Simulation summary

We ran HSE06 on Al2Si2O5(OH)4 in P1 and found that its theoretical band gap is 7.07 eV. We ran HSE06 on Sr2Sc2O5 in C2/m, No. 12 and found that its theoretical band gap is 5.26 eV. When Li2VOF4 in Cmcm, No. 63 is calculated with r²SCAN+U, the theoretical band gap is 0.98 eV. We ran r2SCAN on W2C in P-31m and found that its theoretical band gap is 0.00 eV. Measurements on W2C (orthorhombic, Pbcn) find a band gap of 0 eV (metallic, no gap). When Lu6Ge4O17 in P2/c, No. 13 is calculated with r2SCAN, the theoretical band gap is 4.14 eV. We ran HSE06 on K5SnAs3 in P21/c, No. 14 and found that its theoretical band gap is 1.30 eV. We ran DD-r²SCANH with spin-orbit coupling on ScAsS4 in P-1, No. 2 and found that its theoretical band gap is 2.48 eV. When CuMg2InS4 in I-42m, No. 121 is calculated with HSE06, the theoretical band gap is 2.44 eV. When NaInSe2 in R-3m is calculated with HSE06, the theoretical band gap is 1.84 eV. When KO2 in C2/c, No. 15 is calculated with HSE06, the theoretical band gap is 2.53 eV. When Rb2KAlO3 in C2/m is calculated with r2SCAN, the theoretical band gap is 3.49 eV. We ran HSE06 on sodalite-type Sr4Al6O12S and found that its theoretical band gap is 4.45 eV. We ran r2SCAN on L10 MnGa and found that its theoretical band gap is 0.00 eV. We ran HSE06 on Na2MgCl4 in Pbam and found that its theoretical band gap is 6.40 eV. We ran HSE06 on PbAc2I2 in R-3m, No. 166 and found that its theoretical band gap is 0.73 eV. When Ga2Te5 in I4/m is calculated with r²SCAN+rVV10, the theoretical band gap is 1.16 eV. Measurements on Ga2Te5 (I4/m) find a smallest direct gap of 1.36 eV (film, optical absorption corrected for scattering). When YPS4 in P-1, No. 2 is calculated with HSE06, the theoretical band gap is 3.05 eV. When Y3RhGe2 in Pnma, No. 62 is calculated with r2SCAN, the theoretical band gap is 0.00 eV. We ran r2SCAN on FeCo4Al in P3m1, No. 156 and found that its theoretical band gap is 0.00 eV. When pyrite-type RuS2 in Pa-3, No. 205 is calculated with evGW0, the theoretical band gap is 1.07 eV. As measured, it has a band gap of 1.38 eV. When Te4O9 in R-3, No. 148 is calculated with HSE06, the theoretical band gap is 3.57 eV. When MgZnSi2P4 in I-4, No. 82 is calculated with r2SCAN, the theoretical band gap is 1.60 eV. We ran r²SCAN+U on ZnMnTi2O6 in R-3 and found that its theoretical band gap is 2.61 eV. When ν-NdBO3 is calculated with HSE06 (remark: 4f levels left out), the theoretical band gap is 6.79 eV. When Zn2Sn2SbAs3 in C2, No. 5 is calculated with r²SCAN+rVV10, the theoretical band gap is 0.14 eV. When RbAlO2 in Fd-3m, No. 227 is calculated with HSE06, the theoretical band gap is 5.09 eV. When Cs2CoPd2S4 in Fmmm, No. 69 is calculated with HSE06, the theoretical band gap is 2.15 eV. When D03 FeCo3 is calculated with r2SCAN, the theoretical band gap is 0.00 eV. When TiMnPt2 in P4/mmm is calculated with r2SCAN, the theoretical band gap is 0.00 eV. When ZnAl2O4 spinel in Fd-3m, No. 227 is calculated with HSE06, the theoretical band gap is 5.99 eV. We ran HSE06 on In4As3P in P-43m, No. 215 and found that its theoretical band gap is 0.66 eV. We ran HSE06 on Y2Te5 in Cmcm, No. 63 and found that its theoretical band gap is 0.00 eV.